DFT results

At the HSE06 level, ordered LaTa0.5Nb0.5O4 (P2, monoclinic) shows a shortest Nb–X distance (X in the first shell) of 1.841 angstrom and a distance from Nb to its farthest first-shell neighbor of 2.243 angstrom. According to rVV10, Fe4GaHf3 (R-3m, rhombohedral) has a heat of formation of -0.28 eV atom⁻¹. According to v2-sregTM, FeNi12Pt3 (P4/mmm, tetragonal) (lattice fixed to that of FeCo3Ni12) has a near-Fermi-level density of states (DOS, window half-width ≈ 0.4 eV) of 1.093 states/eV per atom, a spin polarization near EF of -50.55 % and a largest atomic spin magnetic moment of 2.795 Bohr magnetons. According to CHGNet 0.3.0 (machine-learned potential), Ba2LaO6Ta (C2/m, monoclinic) (+1% uniaxial deformation along [100]) has a strain energy per atom of 0.546 meV/atom and a uniaxial stress (+ tensile, − compressive) of 1.064 GPa. At the GGA-PBEsol level, ordered GaSc0.5Al1.5N2P (Cm, monoclinic) shows a volume per atom of 14.3 Å3/atom. At the r2SCAN+SOC level, AuNb8 (I4/mmm, tetragonal) (+2% (001) biaxial strain, out-of-plane dimension fixed) shows a near-Fermi-level density of states (DOS, window half-width ≈ 0.2 eV) of 0.892 states/eV per atom. According to TM, MoN2Ta (P-6m2, hexagonal) has a heat of formation of -0.78 eV atom⁻¹. According to r2SCAN+D3(BJ), ordered ZrS0.5Se1.25Te0.25 (P3m1, trigonal) has a heat of formation of -1.58 eV atom⁻¹. At the LAK level, Pd4Si3Sr2Zn (P-4m2, tetragonal) shows a near-Fermi-level density of states (DOS, window half-width ≈ 0.2 eV) of 0.483 states/eV per atom. According to LDA, CoNi2Ga (P4/mmm) has a magnetic moment per atom of 0.42 μB/atom. According to HSE06, YTaN2O (P4mm) (at 10 GPa) has a computed E_gap of 1.79 eV. When YTaN2O (alloy, Pnma) at ambient pressure is measured, the band gap is 2.1 eV (diffuse reflectance). At the GGA-PBEsol level, Au4Lu (C2/m, monoclinic) shows a volume per atom of 18.0 Å3/atom. According to HISS, AlAuSe4Si (I-4, tetragonal) has a computed E_gap of 2.74 eV. According to mBJ, ordered PbSn3Se3.5S0.5 (Cm, monoclinic) has a computed direct gap Eg,dir of 0.949 eV. According to PBEsol+SOC, Al5CoNi4 (P3m1, trigonal) has a near-Fermi-level density of states (DOS, window half-width ≈ 0.2 eV) of 0.697 states/eV per atom, a largest atomic spin magnetic moment of 1.068 Bohr magnetons and a maximum absolute m_orb over all atomic sites of 0.067 Bohr magnetons. At the r²SCAN level, PdIn2F5 (P4/mmm) (+2% biaxial strain in the (001) plane) (remark: doubtful: the k-mesh, or the interpolation on it, may be too coarse) shows a reflectivity at 589 nm of 3.846 %, an index of refraction at 589 nm of 1.464 and an optical constant k at λ = 589 nm of 0.137. According to GGA-PBEsol, FeNi3S4 (P-43m, cubic) ((001) in-plane biaxial strain of +3%) has a strain energy per atom of 9.999 meV/atom and an average in-plane normal stress (+ tensile, − compressive) of 3.460 GPa. According to PET-OMat-S (machine-learned potential), AlFeSi (I4mm, tetragonal) has a lowest q = 0 optical phonon frequency ν_opt (minus sign if imaginary) of 265.9 cm-1. According to r²SCAN, Al4Ge2La2Ni (I4/mmm, tetragonal) ((100) in-plane biaxial strain of +1.2%) has a near-Fermi-level density of states (DOS, window half-width ≈ 0.2 eV) of 0.505 states/eV per atom, a strain energy per atom of 3.086 meV/atom and an average in-plane normal stress (+ tensile, − compressive) of 2.009 GPa. According to PET-MAD-S 1.6 (machine-learned potential), GaHg3Sr4 (Pmm2, orthorhombic) has a volume per atom of 33.0 Å3/atom. According to GGA-PBEsol, B2 ErZn (Pm-3m) has a magnetic moment per atom of 1.19 μB/atom. At the r²SCAN level, ordered Ag2Zn0.5Cd0.5O4 (F-43m, cubic) (remark: doubtful: the cells may be in different spin or electronic states, so their differences needn't come from the stated change) shows a reflectivity at 589 nm of 50.30 %, an index of refraction at 589 nm of 3.066, an optical constant k at λ = 589 nm of 2.854, an index of refraction at 193 nm of 1.064 and an optical constant k at λ = 193 nm of 0.486. At the GGA-PBEsol level, InPt2 (P63/mmc, hexagonal) (under 5 GPa) shows a computed E_gap of 0.00 eV. According to SCAN, ordered Ta0.5Nb0.5C (P-6m2, hexagonal) (under 20 GPa) has a near-Fermi-level density of states (DOS, window half-width ≈ 0.2 eV) of 0.339 states/eV per atom and a Fermi-surface average of vF of 4.985 10⁵ m/s. At the r²SCAN level, Rb2CoF4 (I4/mmm) (+2% uniaxial strain along [110], other dimensions held) (remark: doubtful) shows a strain energy per atom of 1.454 meV/atom. At the r²SCAN level, LiO3Ta (Pnma, orthorhombic) (remark: doubtful) shows a hole effective mass mh* harmonically averaged over directions of 2.446 mₑ. At the GGA-PBEsol level, La4Ti3O12 (R-3) shows a volume per atom of 12.1 Å3/atom. In the lab, it shows a volume of 12.33 Å³/atom (diffraction). At the r2SCANh level, KInP2S7 (C2) shows a computed direct gap Eg,dir of 3.193 eV. According to TPSS, CoGe3Pd2Zr3 (Amm2, orthorhombic) (remark: doubtful: it includes the strain energy of another functional's geometry) has a heat of formation of -0.84 eV atom⁻¹. At the OFR2 level, Br3RbTi (P63/mmc, hexagonal) ((11-20) in-plane biaxial strain of -1.6%) shows a computed E_gap of 0.00 eV. At the LAK level, Al2PtTi6 (P-62m, hexagonal) (lattice fixed to that of Hf6PtAl2) shows a near-Fermi-level density of states (DOS, window half-width ≈ 0.2 eV) of 1.049 states/eV per atom. At the HSE06 level, PbS4Tl2Zn2 (C2/m, monoclinic) shows a computed E_gap of 1.89 eV.